* Al4PAs2Sb (Pmm2), on the lattice of Ga4PAs2Sb: GFN1-xTB (tight binding) lowest Γ-point phonon frequency excluding acoustic modes (imaginary reported as negative) 42.33 cm⁻¹
* rhombohedral GeTe, -0.8% biaxial strain parallel to (101̄0): DFT-PBEsol cell length c 10.36 Å, mass per unit volume 6.454 g cm⁻³, mean NN distance 2.817 Å, shortest bond length from Te to its first coordination sphere 2.817 Å, longest Te–neighbour distance in the first coordination sphere 3.099 Å, strain perpendicular to the (101̄0) plane 0.512 %; vs experimental value: unstrained GeTe (R3m): a = 4.173, c = 10.691 Å (300 K, diffraction), density 6.2 g/cm³ (approximate)
* IrAg₃ (Pmm2, no. 25): PET-OMat-S (machine-learned potential) enthalpy of formation 0.30 eV atom⁻¹
* TiSiC₂ (P3m1, no. 156), +2% biaxial strain parallel to (0001): DFT (LDA) (remark: doubtful) total (electronic + ionic) dielectric constant 19.5
* W3Mn (Pm-3n): DFT-PBEsol (remark: doubtful) V/N 14.5 Å^3/atom
* Re₂S₃Se, 2D form: DFT-PBEsol DOS near E_F (about ±0.2 eV) 0.249 states/eV per atom
* NiPd (Pm3̄m, no. 221): MACE-MPA-0 (machine-learned potential) (remark: without LO-TO splitting) highest-frequency Γ mode without LO–TO splitting 197 cm⁻¹
* HfTe₅, 2D form, in-plane strain: +3%, biaxial: DFT-r2SCAN ΔE vs. the undeformed cell 17.59 meV atom⁻¹, average in-plane stress σ_2D (+ tensile, − compressive) 1.929 N/m
* PtCuAl (F4̄3m, no. 216): DFT-PBE lowest Γ-point phonon frequency excluding acoustic modes (imaginary reported as negative) 158.5 cm⁻¹
* WSTe (R3m, no. 160): optB88-vdW calculated electronic band gap 0.61 eV
* GeSiC₂ (P3m1, no. 156): DFT (LDA) V/N 10.7 Å^3/atom
* cubic ZnZrF₆: r²SCAN+rVV10 modulus of rigidity (Hill average) 33.80 GPa, E_VRH 90.40 GPa, C11 199.4 GPa, C12 39.27 GPa, C44 17.29 GPa
* m-ZrO₂: GLLB-SC (remark: doubtful) harmonic average of the effective mass of holes over crystal directions 3.961 m0
* RuTi (Pm3̄m, no. 221), in the RuAl lattice: DFT-r2SCAN C44 121.3 GPa, ν (Hill average) 0.302, isotropic aggregate V_P 7.493 km s⁻¹, speed of sound (shear waves, polycrystal) 3.987 km s⁻¹, θ_D from the mean sound velocity 560.4 K
* stranskiite (CuZn₂As₂O₈), +2.25% biaxial strain parallel to (010): DFT-HSE06 calculated electronic band gap 3.85 eV
* SiSn (P3m1, no. 156), +1.5% biaxial strain parallel to (0001): WC DOS near E_F (about ±0.2 eV) 0.160 states/eV per atom
* PbGe₃Se₄ (Pm, no. 6), +3% biaxial strain parallel to (001): r²SCAN+rVV10 lattice parameter along the a axis 4.667 Å, unit-cell edge length b 4.035 Å, cell length c 11.05 Å, mass per unit volume 5.911 g cm⁻³, mean NN distance 2.594 Å, shortest bond length from Pb to its first coordination sphere 2.867 Å
* cubic CsGeI3 (Pm-3m): DFT-PBEsol calculated smallest direct gap 0.346 eV; vs experimental value: CsGeI3 (R3m): band gap 1.74 eV (300 K, band-edge photoluminescence peak)
* Ta2W3 (Fmmm), +1% uniaxial strain along [100]: DFT-PBEsol V/N 16.4 Å^3/atom
* InGaO₃ (R3c, no. 161): DFT-PBEsol V/N 11.1 Å^3/atom; vs experimental value: InGaO3 (P63/mmc): volume 11.42 Å³/atom (diffraction)
* BaAl₂ZrO₆ (R32, no. 155), at 4 GPa: rigid-ion Morse (force field) (remark: without LO-TO splitting) highest-frequency Γ mode without LO–TO splitting 891 cm⁻¹
* CdGa₂SnO₆ (P3̄m1, no. 164), in the CdAl₂SnO₆ lattice: DFT-HSE06 calculated electronic band gap 0.98 eV
* W₃HfSe₆Te₂ (P3m1, no. 156): DFT-r2SCAN (remark: doubtful: it includes the strain energy of another functional's geometry) enthalpy of formation -0.60 eV atom⁻¹
* ThCu₂ (P6/mmm, no. 191): DFT-PBEsol enthalpy of formation -0.18 eV atom⁻¹